First-principles data

Calculations on Mn2SeTe in P-6m2 (-2.4% equibiaxial strain in (0001)) with DFT-PBE yield a magnetization M of 0.0 μB/atom. With DFT-PBEsol, we obtain for MgTiCl3 in Cmcm a magnetization M of 0.6 μB/atom. Calculations on FeSb2 in I4/mcm (uniaxial [001] strain of -1%) with DFT-PBEsol yield a magnetization M of 0.0 μB/atom. Calculations on NaCrSe2 in R-3m (+1.5% uniaxial strain along [1-100]) with DFT (LDA) yield a magnetization M of 0.8 μB/atom. As measured, unstrained NaCrSe2 (R-3m) has a saturation moment per atom of 0.75 μB (single crystal, in a saturating field, 2 K, SQUID magnetometry). With DFT-PBE, we obtain for hexagonal FeSe (+1.5% equibiaxial strain in (0001)) a magnetization M of 1.2 μB/atom. With DFT (LDA), we obtain for AuMnSb in I-4m2 (lattice fixed to that of CuMnSb) a magnetization M of 0.0 μB/atom. With revPBE, we obtain for RhCo2Ni in Pmm2 a magnetization M of 1.3 μB/atom. With DFT-r2SCAN, we obtain for cubic perovskite CaMnO3 a magnetization M of 0.0 μB/atom. With WC, we obtain for KTiSe2 in R3m a magnetization M of 0.2 μB/atom. With DFT-PBE, we obtain for Mn3SnC in Pm-3m (+1% equibiaxial strain in (001)) a magnetization M of 0.6 μB/atom. Experimentally, unstrained Mn3SnC (cubic antiperovskite, Pm-3m) has a saturation moment per atom of 0.234 μB (powder, 5 K, SQUID magnetization). With DFT-PBEsol, we obtain for EuPtAlGa2 in Imm2 a magnetization M of 1.4 μB/atom. Calculations on FeMo2 in P-3m1 (ordering with P-3m1 symmetry, 67% of pairs unlike) with MS2 yield a magnetization M of 0.6 μB/atom. With revPBE, we obtain for a sheet of CoCl2 a magnetization M of 1.0 μB/atom. With LAK, we obtain for Ti3Pb3S2O2 in C2 a magnetization M of 0.1 μB/atom. Calculations on Cu2CoSnS4 in Fmm2 (+3% uniaxial strain along [001], other dimensions held) with DFT-PBEsol yield a magnetization M of 0.0 μB/atom. With revPBE, we obtain for K2NiF4-type La2NiO4 (at p = 2 GPa) a magnetization M of 0.2 μB/atom. Calculations on Sr2RuSnO6 in C2/m (-1% equibiaxial strain in (100)) with DFT (LDA) yield a magnetization M of 0.2 μB/atom. With DFT-HSE06, we obtain for La3RuAl2O9 in Cmmm a magnetization M of 0.0 μB/atom. With rev-vdW-DF2, we obtain for WVSe4 in P-6m2 (lattice fixed to that of WMoSe4) a magnetization M of 0.1 μB/atom. Calculations on MnFeNi6 in P4/mmm (+1.5% biaxial strain in the (100) plane) with PW91 yield a magnetization M of 1.2 μB/atom. With DFT-PBEsol, we obtain for Cr3NiPb4 in P-3m1 a magnetization M of 1.2 μB/atom. Calculations on Ru2Co2Cu3Al7 in P4mm with DFT-PBE yield a magnetization M of 0.0 μB/atom. With PBE0, we obtain for ilmenite-type SnMnO3 a magnetization M of 0.0 μB/atom. With RPBE, we obtain for C15 ZrFe2 in Fd-3m a magnetization M of 1.1 μB/atom. Experimentally, it has a saturation moment per atom of 1.04 μB (cubic Laves, polycrystal, 4.2 K, saturation magnetization). Calculations on VPd3 in Pm-3m with DFT (LDA) yield a magnetization M of 0.3 μB/atom. Calculations on SrCaMn2O6 in Fm-3m (lattice fixed to that of SrCaTi2O6) with DFT-PBE yield a magnetization M of 0.6 μB/atom. Calculations on Sr2GeMnO6 in P-3m1 with HSE03 (remark: not the ground state) yield a magnetization M of 0.3 μB/atom. With DFT-HSE06, we obtain for MnO in R-3m (-3% biaxial strain in the (0001) plane) a magnetization M of 0.0 μB/atom. Calculations on CrNiAs2Se6 in C2 (at p = 8 GPa) with r2SCAN+rVV10 yield a magnetization M of 0.2 μB/atom. Calculations on half-Heusler VFeSb (lattice fixed to that of NbFeSb) with MS2 (remark: doubtful) yield a magnetization M of 0.0 μB/atom. With DFT-PBE, we obtain for GdNiSb in F-43m a magnetization M of 2.3 μB/atom. Calculations on SnReS4 in P3m1 (at p = 1.5 GPa) with vdW-DF2 yield a magnetization M of 0.1 μB/atom.